copper chloride CuCl$_{3}$ (C2/m), ε = -3.6% along [001], all other strain components zero
functional: HSE06+D3(BJ)
calculated bandgap energy: 1.6 eV

yttrium zinc aluminum silicide Y$_{3}$ZnAl$_{3}$Si$_{2}$ (P$\bar{6}$2m)
functional: HSEsol
calculated bandgap energy: 0.0 eV

Cu$_{3}$Zn intermetallic (P$\bar{6}$m2)
functional: r²SCAN
calculated bandgap energy: 0.0 eV

Fe6Sn3SiGe2 (Immm)
functional: TM
calculated bandgap energy: 0.0 eV

Ga4Te5S (Cm)
functional: HSE06
calculated bandgap energy: 1.5 eV

Al$_{4}$InP$_{4}$Sb (R3m), fixed InAl$_{4}$P$_{4}$As cell
functional: HISS
calculated bandgap energy: 1.0 eV

MgIn2SeS2Te (P1), on the lattice of MgGa2SeS2Te
functional: TASK
calculated bandgap energy: 2.7 eV

Li2Hg2PSb (R3m), on the lattice of Li2Cd2PSb
functional: PBEsol
calculated bandgap energy: 0.0 eV

Ag2In (Cmcm), +0.75% biaxial strain in the (001) plane
functional: HSE06
calculated bandgap energy: 0.0 eV

Na3LaO3 (Pm-3m)
functional: r2SCAN0
calculated bandgap energy: 3.2 eV

Ni$_{3}$In$_{2}$Bi intermetallic (P6/mmm)
functional: HSE06
calculated bandgap energy: 0.0 eV

Y$_{4}$InAl intermetallic (P$\bar{6}$m2), fixed Sc$_{4}$InAl cell
functional: HSE06
calculated bandgap energy: 0.0 eV

VRh intermetallic (P2/m), +2% isotropic strain within the (001) plane
functional: PBEsol
calculated bandgap energy: 0.0 eV

Sc$_{3}$Cu$_{2}$Al intermetallic (P4/mmm), fixed Ti$_{3}$Cu$_{2}$Al cell
functional: HSE06
calculated bandgap energy: 0.0 eV

Na2YAgBr6 (R3)
functional: r2SCANh
calculated bandgap energy: 4.5 eV

sodium palladium carbide Na$_{2}$PdC$_{2}$ (P$\bar{3}$m1)
functional: r²SCAN
calculated bandgap energy: 1.0 eV
experiment: smallest direct gap 2.09 eV (powder, diffuse reflectance)

In2Ge2ScGaSe6 (C2, #5)
functional: HSE06
remark: doubtful
calculated bandgap energy: 0.4 eV

SrClBr (P4/nmm)
functional: PBEsol
calculated bandgap energy: 4.2 eV

Cd$_{3}$MgS$_{2}$Se$_{2}$ (Pm)
functional: RS-DDH
calculated bandgap energy: 2.5 eV

NaIrS2 (P-3m1)
functional: r2SCAN+D3(BJ)-ATM
calculated bandgap energy: 1.4 eV

Mg2Zn3CdS2Se4 (P1)
functional: DD-RSH-CAM
calculated bandgap energy: 3.5 eV

LiLaNI (R3m)
functional: r2SCAN0
calculated bandgap energy: 4.1 eV

MgGaAlSeSTe2 (P1)
functional: r2SCAN+D4
calculated bandgap energy: 2.3 eV

chromium diselenide (Pa$\bar{3}$)
functional: PBEsol+DMFT
calculated bandgap energy: 0.0 eV
experiment: CrSe2 (1H (trigonal prismatic) monolayer, P63/mmc): band gap 0.75 eV (monolayer, film, nanostructure, scanning tunneling spectroscopy)

lead zinc selenide Pb$_{5}$ZnSe$_{6}$ (C2/m), fixed Pb$_{5}$CdSe$_{6}$ cell
functional: HSE06
calculated bandgap energy: 1.3 eV

LuSBr (Pmmn)
functional: LDA+U
calculated bandgap energy: 2.5 eV

BaPtO3 (Cmcm)
functional: DD-RSH-CAM
calculated bandgap energy: 3.1 eV

strontium lanthanum tantalum oxide Sr$_{2}$LaTaO$_{6}$ (R$\bar{3}$), fixed Ca$_{2}$LaTaO$_{6}$ cell
functional: CAM-B3LYP
calculated bandgap energy: 8.6 eV

magnesium aluminum silicide Mg$_{2}$AlSi (Amm2)
functional: HSE06
calculated bandgap energy: 0.0 eV

Y2Pd4AlGa3 (Amm2)
functional: r²SCAN
calculated bandgap energy: 0.0 eV

GaIn$_{4}$P$_{2}$As$_{3}$ (R3m)
functional: r2SCAN+D3(BJ)-ATM
calculated bandgap energy: 0.3 eV

palladium oxide Pd$_{3}$O$_{4}$ (Cmmm)
functional: optB86b-vdW+SOC
calculated bandgap energy: 0.0 eV